Simulation summary

According to HSE06, Zr<sub>2</sub>AgNi<sub>3</sub>In<sub>2</sub> in #115 (+1.5% uniaxial strain along [001]) has a mean atomic volume of 16.4 Å³ per atom.

According to HSE06, A15 Zr<sub>3</sub>Au in #223 (remark: doubtful: it includes the strain energy of another functional's geometry) has a heat of formation of -0.35 eV/atom.

At the SevenNet-0 (machine-learned potential) level, ZnWO4 in P2/c (-1% uniaxial strain along [001]) shows a mean atomic volume of 11.5 Å³ per atom. Experiment gives unstrained ZnWO4 (P2/c) a volume of 11.03 Å³/atom (diffraction).

According to MS2, B20 PtAl in P213 has a density of electronic states g(E) within roughly 0.2 eV on either side of the Fermi level of 0.209 states/eV per atom.

According to HSE06, Ta<sub>3</sub>CrW<sub>2</sub>C<sub>3</sub> in #156 (on the lattice of Ta3NbW2C3) has a calculated electronic band gap of 0.00 eV.

According to PET-OMat-S (machine-learned potential), Rb<sub>2</sub>LaReN<sub>4</sub> in #82 (remark: doubtful: it relaxed to a cell whose proportions differ from the given one's by over 8%) has a lowest zone-centre optic mode frequency (negative when imaginary) of -37.09 cm^-1.

According to SevenNet-l3i5 (machine-learned potential), Zn<sub>5</sub>Al<sub>2</sub> in #139 (at 2.5 GPa) has a mean atomic volume of 15.5 Å³ per atom.

At the rVV10 level, C<sub>16</sub>H<sub>8</sub>N<sub>2</sub> in #2 (at 2 GPa) shows a mean atomic volume of 9.2 Å³ per atom. In experiments on C16H8N2 (P-1) at ambient pressure, the volume is 10.38 Å³/atom (103 K, diffraction).

At the PET-OMat-S (machine-learned potential) level, Ti<sub>3</sub>NbAlCo in #38 shows a lowest zone-centre optic mode frequency (negative when imaginary) of 70.72 cm^-1.

According to EV93, Fe<sub>2</sub>NiB<sub>2</sub> in #127 has a magnetic moment of 0.79 Bohr magnetons per atom.

At the r2SCAN+D3(BJ) level, C<sub>6</sub>H<sub>8</sub>B<sub>2</sub>O<sub>4</sub> in #2 shows a mean atomic volume of 8.7 Å³ per atom. In experiments on it, the volume is 9.30 Å³/atom (293 K, diffraction).

At the PBEsol+D3 level, Mg4BC in P-3m1 (P-3m1 order with 100% unlike pairs) (remark: doubtful: it includes the strain energy of another functional's geometry) shows a heat of formation of 0.05 eV/atom.

At the M06-SX level, CaTiF<sub>6</sub> in #166 shows a calculated electronic band gap of 7.33 eV.

At the PBEsol level, FeCo<sub>2</sub>Ge in #123 shows a bulk modulus B of 209 GPa.

According to MACE-MPA-0 (machine-learned potential), YFeIrSi<sub>2</sub> in #119 (remark: without LO-TO splitting) has a top zone-centre optical mode of 395 cm^-1.

According to PET-OMat-S (machine-learned potential), MgZn<sub>2</sub>HgSTe<sub>3</sub> in #6 has a heat of formation of -0.53 eV/atom.

At the MACE-MPA-0 (machine-learned potential) level, CdNbO<sub>3</sub> in #148 shows a heat of formation of -2.02 eV/atom.

At the r2SCAN level, Co<sub>8</sub>BC<sub>3</sub> in #12 (spins ferromagnetic) shows a calculated electronic band gap of 0.00 eV.

According to PET-OMat-S (machine-learned potential), LiAg<sub>2</sub>TaSe<sub>4</sub> in #111 has a mean atomic volume of 30.8 Å³ per atom.

At the revTPSS level, Na<sub>3</sub>TeF in #221 (+0.5% biaxial strain in the (001) plane) shows a strain energy E<sub>s</sub> of -0.182 meV/atom and an average in-plane stress (tensile positive) of 0.341 GPa.

According to PBEsol, CaZrWO<sub>6</sub> in #149 has a VRH shear modulus G of 50.16 GPa, a VRH Young's modulus of 130.1 GPa, a second-order elastic constant C<sub>11</sub> of 254.0 GPa, a second-order elastic constant C<sub>12</sub> of 132.3 GPa, a second-order elastic constant C<sub>13</sub> of 57.73 GPa and a second-order elastic constant C<sub>33</sub> of 101.5 GPa.

At the HSE06+D3 level, COSe in #160 shows a second-order elastic constant C<sub>13</sub> of 0.64 GPa, a second-order elastic constant C<sub>33</sub> of 21.44 GPa, a second-order elastic constant C<sub>44</sub> of 1.51 GPa and a Poisson's ratio (Hill) of 0.253.

According to r2SCAN, BaPt<sub>3</sub>Cu<sub>2</sub> in #191 (+2.4% uniaxial strain along [0001]) has a lattice parameter a of 5.481 angstrom, a lattice constant c of 4.203 angstrom, a D<sub>calc</sub> of 12.90 g/cm³, a mean NN distance of 2.719 angstrom, a minimum distance from Ba to its nearest neighbors of 3.164 angstrom and a maximum first-shell bond length around barium of 3.453 angstrom.

According to optPBE-vdW, Ru2Cu7 in Immm has a density of electronic states g(E) within roughly 0.2 eV on either side of the Fermi level of 0.401 states/eV per atom.